Simulation summary

[DFT-r2SCAN] MgB2C2 (Pnnm), +1.8% shear strain between [010] and [001]: minimum optical phonon frequency ω_min at the Γ point (imaginary modes negative) = 151.6 cm-1, mean high-frequency relative permittivity = 7.714, long-wavelength index of refraction (isotropic average) = 2.777
[DFT-PBEsol] tetragonal TiIr₂Al (I4/mmm): minimum optical phonon frequency ω_min at the Γ point (imaginary modes negative) = 125.2 cm-1, basal-plane ρe-ph at 300 K = 192.2 μΩ cm, phonon-limited resistivity along the c axis at 300 K = 7.787 μΩ cm, λ = 0.367, mean free path le of conduction electrons at 300 K = 9.211 nm
[DFT-r2SCAN] CaSn2 (P-3m1), +4.5% uniaxial strain along [11-20]: minimum optical phonon frequency ω_min at the Γ point (imaginary modes negative) = 125.2 cm-1
[DFT-PBEsol] Zn2SeTe (P3m1): minimum optical phonon frequency ω_min at the Γ point (imaginary modes negative) = 27.74 cm-1, κl,avg (300 K) = 8.600 W/(m K), κL (⊥ c, 300 K) = 9.612 W/(m K), directionally averaged lattice thermal conductivity at 300 K without isotope scattering = 8.925 W/(m K)
[DFT-r2SCAN] orthorhombic ordered Mg₀.₈Zn₀.₂S₀.₄Se₀.₆ (Imm2), -1.5% biaxial strain in the (001) plane: minimum optical phonon frequency ω_min at the Γ point (imaginary modes negative) = 48.60 cm-1, mean high-frequency relative permittivity = 4.396, long-wavelength index of refraction (isotropic average) = 2.097
[DFT-PBEsol] cubic Sr₂LaNbO₆ (Fm-3m): minimum optical phonon frequency ω_min at the Γ point (imaginary modes negative) = -210.7 cm-1, mean high-frequency relative permittivity = 4.673, long-wavelength index of refraction (isotropic average) = 2.162, birefringence n∥ − n⊥ relative to the optic axis = 0.000
[DFT-PBEsol] tetragonal YZr₂Ni (P4mm): minimum optical phonon frequency ω_min at the Γ point (imaginary modes negative) = 82.91 cm-1, basal-plane ρe-ph at 300 K = 46.16 μΩ cm, phonon-limited resistivity along the c axis at 300 K = 67.54 μΩ cm, λ = 0.623, mean free path le of conduction electrons at 300 K = 2.813 nm
[SevenNet-0+D3(BJ) (machine-learned potential)] trigonal ZrN₂O₆F₂ (P-3m1): minimum optical phonon frequency ω_min at the Γ point (imaginary modes negative) = -95.05 cm-1
[HISS] orthorhombic calcium peroxide (CaO₂) (Immm): minimum optical phonon frequency ω_min at the Γ point (imaginary modes negative) = 244.6 cm-1
[PET-OMAD-S (machine-learned potential)] trigonal SrInP (P3m1): minimum optical phonon frequency ω_min at the Γ point (imaginary modes negative) = 106.3 cm-1
[SevenNet-l3i5+D3(BJ) (machine-learned potential)] tetragonal ordered Na₁.₅Li₀.₅O (P-4m2): minimum optical phonon frequency ω_min at the Γ point (imaginary modes negative) = 59.29 cm-1
[r2SCAN+D3(BJ)] beta-gallium(II) sulfide: minimum optical phonon frequency ω_min at the Γ point (imaginary modes negative) = 22.06 cm-1, κl,avg (300 K) = 26.62 W/(m K), κL (⊥ c, 300 K) = 38.94 W/(m K), directionally averaged lattice thermal conductivity at 300 K without isotope scattering = 28.71 W/(m K) [lab value: thermal conductivity = 10 W/(m K) (single crystal, in the basal plane, 295 K, steady-state heat flow)]
[DFT-PBEsol] orthorhombic lanthana (La₂O₃) (Pnma): minimum optical phonon frequency ω_min at the Γ point (imaginary modes negative) = 40.56 cm-1, mean high-frequency relative permittivity = 5.186, long-wavelength index of refraction (isotropic average) = 2.277 [lab value: La2O3 (P-3m1): electronic permittivity = 4 (refractive index squared), refractive index = 1.89 (at 2000 nm)]
[DFT-PBEsol] orthorhombic Ta₄SiCN₂ (Pmm2): minimum optical phonon frequency ω_min at the Γ point (imaginary modes negative) = 76.76 cm-1, λ = 0.470, mean free path le of conduction electrons at 300 K = 3.960 nm
[PET-OMat-S (machine-learned potential)] anti-rutile dititanium nitride: minimum optical phonon frequency ω_min at the Γ point (imaginary modes negative) = 231.4 cm-1
[N12] tetragonal Ta₂Pt (I4/mmm): minimum optical phonon frequency ω_min at the Γ point (imaginary modes negative) = 101.5 cm-1